Computed values

formula	symmetry	system	lab value	method	remark	result
In3S4	P-43m	-	In3S4 (Fd-3m): volume = 22.02 Å³/atom (diffraction)	r2SCAN+rVV10	-	cell volume per atom 27.1 Å3/atom
RhLaI	P-3m1	-	-	HSE06	-	computed energy gap 0.11 eV
In<sub>3</sub>Mg<sub>2</sub>Y	Pmmm	(111) surface	-	r2SCAN	-	surface energy 0.73 J/m^2
RhSbS	P2<sub>1</sub>3	-	-	a photodiode's simulation (drift-diffusion, with HSE06's gap and carriers and r2SCAN+rVV10's spectrum)	-	efficiency-bandwidth product 0.00 GHz; QE at 980 nm 0.00 %
wolframite-type scandium tantalate	P2/c	-	-	first-order quasi-harmonic phonons in HSE06 (with r2SCAN's k-mesh correction)	-	HSE06 volume at 300 K including vibrational effects 11.71 Å3/atom; fraction of the positive contribution to thermal expansion canceled by modes with negative Grüneisen parameters at 300 K (HSE06) 2 %
CaGeP<sub>2</sub>O<sub>8</sub>	C2/c	(311) surface	-	r2SCAN	-	E<sub>vac</sub> − E<sub>VBM</sub> 7.98 eV
Sc2Zr3N4	C2/m	-	-	r2SCAN	-	phonon-limited resistivity at 300 K along the most conductive direction (r2SCAN) 29.34 μΩ-cm; resistivity anisotropy ρ<sub>max</sub>/ρ<sub>min</sub> (r2SCAN) 1.58; phonon-limited resistivity at 77 K from the Ziman formula (r2SCAN) 2.78 μΩ-cm; temperature coefficient of resistivity (TCR) due to electron-phonon scattering at 300 K, calculated with r2SCAN 0.442 % per K; Drude momentum relaxation time at T = 300 K calculated with r²SCAN 11.9 fs; ħω_p (r²SCAN) 3.40 eV
Ti<sub>2</sub>GdNaO<sub>6</sub>	Pmn2<sub>1</sub>	-	-	r2SCAN+U	without scattering by spins	BTE-calculated LTC along the a axis at 300 K using r2SCAN+U 4.03 W/(m·K); lattice thermal conductivity along the b axis at 300 K (BTE, r2SCAN+U) 3.24 W/(m·K); κ<sub>ph</sub> ∥ c (300 K, BTE, r2SCAN with Hubbard U) 3.56 W/(m·K); lattice thermal conductivity along the most conductive direction at 300 K (BTE, r2SCAN+U) 4.03 W/(m·K); average κ<sub>L</sub> at 300 K without isotope scattering (r2SCAN+U, phonon BTE) 3.63 W/(m·K)
Pb4SiS6	Cc	-	-	HSE06	-	computed E<sub>g</sub> (direct) 2.52 eV
Cs2Li2GeO4	P-1	(101) surface	-	r2SCAN	-	surface energy 0.31 J/m^2
Sb10Te3	R-3m	-	-	r2SCAN	-	visible light transmittance of a film 10 nm thick 8 %; −ε′/ε″ (633 nm) 0.17; optical reflectivity at a wavelength of 633 nm 71 %; polarised reflectance contrast ΔR at 633 nm 0 points; ⟨ε<sub>2</sub>^inter⟩ (λ = 800–2500 nm) 49.7; volume-normalized absorption cross-section of a small spherical particle in water, averaged over λ = 700–1350 nm 2.1 μm² per μm³
Mn<sub>2</sub>BiO<sub>6</sub>	P-31m	-	-	r2SCAN, from the optical spectrum	-	free-carrier plasma energy 1.92 eV